First-principles data

## ZnV2O4 (I41/amd, tetragonal), -1.2% uniaxial strain along [110]
GGA-PBE results
lattice constant a: 5.893 Å
lattice constant c: 8.568 Å
density: 5.163 g/cm³
mean distance to the nearest neighbour: 1.978 Å
shortest distance from V to its first shell of neighbours: 2.008 Å
longest distance from V to its first shell of neighbours: 2.046 Å
measured: unstrained ZnV2O4 (Fd-3m): density = 5100 kg/m³; unstrained ZnV2O4 (I41/amd): a = 5.953, c = 8.374 Å (1.8 K, neutron powder diffraction)

## TaWTi2N4 (P3m1), +2.4% uniaxial strain along [0001]
GGA-PBEsol results
lattice constant a: 2.862 Å
lattice constant c: 22.67 Å
density: 10.67 g/cm³
mean distance to the nearest neighbour: 2.167 Å
shortest distance from Ta to its first shell of neighbours: 2.207 Å
longest distance from Ta to its first shell of neighbours: 2.236 Å

## wurtzite LiBr
GGA-PBEsol results
lattice constant a: 4.138 Å
lattice constant c: 6.609 Å
density: 2.943 g/cm³
mean distance to the nearest neighbour: 2.514 Å
shortest distance from Li to its first shell of neighbours: 2.514 Å
longest distance from Li to its first shell of neighbours: 2.521 Å
measured: LiBr (NaCl structure, Fm-3m): density = 3.464 g/cm³

## Pd3Ni5 (Pm, monoclinic), -2.4% biaxial strain in the (001) plane
GGA-PBEsol results
lattice constant a: 4.373 Å
lattice constant b: 2.552 Å
lattice constant c: 8.518 Å
density: 10.70 g/cm³
mean distance to the nearest neighbour: 2.472 Å
shortest distance from Pd to its first shell of neighbours: 2.523 Å

## ordered Hf0.5Zr0.5Se2 (I-4m2, tetragonal), -1.5% uniaxial strain along [001]
GGA-PBEsol results
lattice constant a: 5.276 Å
lattice constant c: 10.76 Å
density: 6.493 g/cm³
mean distance to the nearest neighbour: 2.629 Å
shortest distance from Zr to its first shell of neighbours: 2.639 Å
longest distance from Zr to its first shell of neighbours: 2.651 Å

## Sr2Pb2O3S (Fmm2, orthorhombic)
rev-vdW-DF2 results
lattice constant a: 7.689 Å
lattice constant b: 10.51 Å
lattice constant c: 8.387 Å
density: 6.566 g/cm³
mean distance to the nearest neighbour: 2.462 Å
shortest distance from S to its first shell of neighbours: 2.829 Å

## InGa4AlP6 (Cm, monoclinic), +1.5% biaxial strain in the (100) plane
GGA-PBEsol results
lattice constant a: 20.05 Å
lattice constant b: 3.943 Å
lattice constant c: 6.499 Å
density: 3.921 g/cm³
mean distance to the nearest neighbour: 2.376 Å
shortest distance from Ga to its first shell of neighbours: 2.334 Å

## NbWTe4, sheet, +0.75% uniaxial strain in its plane, at right angles to a shortest lattice vector
GGA-PBEsol results
lattice constant a: 3.518 Å
lattice constant b: 6.158 Å
mean distance to the nearest neighbour: 2.727 Å
height between the outermost atoms: 3.825 Å
shortest distance from W to its first shell of neighbours: 2.710 Å
longest distance from W to its first shell of neighbours: 2.732 Å

## In3V5O14 (P31m, trigonal)
PBE+U results
lattice constant a: 8.835 Å
lattice constant c: 5.346 Å

## Ti2Co2NiSi4 (P3m1, trigonal), +1.5% biaxial strain in the (11-20) plane
GGA-PBEsol results
lattice constant a: 3.772 Å
lattice constant c: 10.29 Å
density: 5.115 g/cm³
mean distance to the nearest neighbour: 2.337 Å
shortest distance from Ni to its first shell of neighbours: 2.329 Å
longest distance from Ni to its first shell of neighbours: 2.533 Å

## CdPbS2 (P4/mmm), at 4 GPa
GGA-PBE results
lattice constant a: 4.004 Å
lattice constant c: 5.649 Å
density: 7.036 g/cm³
mean distance to the nearest neighbour: 2.824 Å
shortest distance from S to its first shell of neighbours: 2.824 Å
longest distance from S to its first shell of neighbours: 2.831 Å

## delta-MoN (P63mc, hexagonal), at 10 GPa
GGA-PBE results
lattice constant a: 5.674 Å
lattice constant c: 5.631 Å
density: 9.302 g/cm³
mean distance to the nearest neighbour: 2.134 Å
measured: MoN (hexagonal delta, P63mc) at ambient pressure: a = 5.742, c = 5.619 Å (powder XRD); MoN (hexagonal) at ambient pressure: density = 9.2 g/cm³ (298 K)

## zinc-blende ZnS
GGA-PBEsol results
lattice constant a: 5.355 Å
density: 4.215 g/cm³
mean distance to the nearest neighbour: 2.319 Å
measured: a = 5.41 Å (cubic, 300 K), density = 4.09 g/cm³ (β, 300 K)

## ordered TiNiGe0.5Si1.5 (Pm, monoclinic), +3% biaxial strain in the (001) plane
GGA-PBE results
lattice constant a: 6.088 Å
lattice constant b: 2.992 Å
lattice constant c: 6.404 Å
density: 5.268 g/cm³
mean distance to the nearest neighbour: 2.440 Å
shortest distance from Ti to its first shell of neighbours: 2.594 Å

## ordered Sc0.8Al0.2N (I4/mmm, tetragonal)
GGA-PBEsol results
lattice constant a: 3.127 Å
lattice constant c: 21.91 Å
density: 4.292 g/cm³
mean distance to the nearest neighbour: 2.136 Å

## W6Mo (R-3, rhombohedral), +3% biaxial strain in the (0001) plane
r2SCAN meta-GGA results
lattice constant a: 12.23 Å
lattice constant c: 2.685 Å
density: 17.18 g/cm³
mean distance to the nearest neighbour: 2.685 Å
shortest distance from W to its first shell of neighbours: 2.685 Å
longest distance from W to its first shell of neighbours: 2.818 Å